First-principles data

compound & symmetry & system & theory & remark & result & observed \\
\hline
CdHgSSe & P3m1 & (11-20) surface, 4.2 Å film & PBE & - & E$_{vac}$ − E$_{CBM}$ 3.8 eV & - \\
chalcopyrite copper indium sulfide & I$\bar{4}$2d, tetragonal & point defect $\mathrm{Pb_{Cu}}$, substituted fraction x = 1/8 & PBEsol & - & unit cell dimension a 5.566 Å; cell parameter along the c axis 11.23 Å; average distance from the dopant site to its 4 nearest neighbors 2.773 Å; ΔV$_{atom}$/V$_{atom}$ 5.122 % & - \\
SnTaS$_{4}$ & - & isolated sheet & PBEsol & - & work function φ 5.5 eV & - \\
AlGa$_{2}$InO$_{6}$ & Cm, monoclinic & - & PBE & - & mean Ga–neighbor distance (4 nearest neighbors) 1.877 Å; mean In–neighbor distance (4 nearest neighbors) 2.147 Å & - \\
yttrium niobate & P2$_{1}$, monoclinic & - & SevenNet-0 (machine-learned potential) & - & volume per atom 12 Å^3/atom & YNbO4 (C2/c): volume 12.22 Å³/atom (diffraction) \\
manganese bismuth & P6$_{3}$/mmc, hexagonal & - & LDA & - & electronic DOS in a window of about ±0.4 eV centered on the Fermi energy 0.710 states/eV per atom; spin polarization near E$_{F}$ -22.00 %; largest on-site spin moment 3.318 Bohr magnetons & ordered moment 3.8 μB (powder, for Mn, 293 K, form factor extrapolated to H = 0, neutron diffraction) \\
AlGaO$_{3}$ & R$\bar{3}$, rhombohedral & - & PBEsol & doubtful: it includes the strain energy of another functional's geometry & ΔE$_{f}$ -2.5 eV atom⁻¹ & - \\
fluorite-type lutetium dihydride (110) surface & - & 5.3 Å thin film & r2SCAN & doubtful: it includes the strain energy of another functional's geometry & E$_{surf}$ 1.4 J m⁻² & - \\
TiTaSi4 & F222 & (110) surface, 4.1 Å film & PBEsol & - & mean nearest-neighbour distance 2.504 Å; film thickness t from the outermost nuclear positions 2.322 Å; shortest interatomic distance d$_{min}$ 2.463 Å & - \\
chalcopyrite TlCuSe$_{2}$ (110) surface & - & 8.3 Å thin film & SCAN & - & E$_{vac}$ − E$_{CBM}$ 4.8 eV & - \\
alpha-germanium selenide & - & - & HSE06@PBE & - & computed E$_{gap}$ 1.2 eV & band gap 1.08 eV (powder, optical reflectance) \\
LuNi2Si2 & I4/mmm & neutral Lu-on-Ni antisite, under -1% of biaxial strain in the (001) plane, 25-atom cell & r2SCAN & - & electronic DOS in a window of about ±0.4 eV centered on the Fermi energy 0.439 states/eV per atom & - \\
LiMg$_{7}$ & P$\bar{6}$m2, hexagonal & point defect $\mathrm{Pb_{Mg}}$ (site 2 of 3), substituted fraction x = 1/21 & PBEsol & - & electronic DOS in a window of about ±0.4 eV centered on the Fermi energy 0.372 states/eV per atom & - \\
rocksalt magnesium sulfide & Fm$\bar{3}$m, cubic & - & PET-OMAD-S (machine-learned potential) & - & ΔE$_{f}$ -1.5 eV atom⁻¹ & formation enthalpy -346 kJ/mol (298.15 K) \\
C40 VSi2 & P6222 & - & LDA & - & electronic DOS in a window of about ±0.2 eV centered on the Fermi energy 0.587 states/eV per atom & - \\
VAlC$_{2}$ (10$\bar{1}$0) surface & P6$_{3}$mc, hexagonal & 5.7 Å thin film & MACE-MPA-0 (machine-learned potential) & - & E$_{surf}$ 1.5 J m⁻² & - \\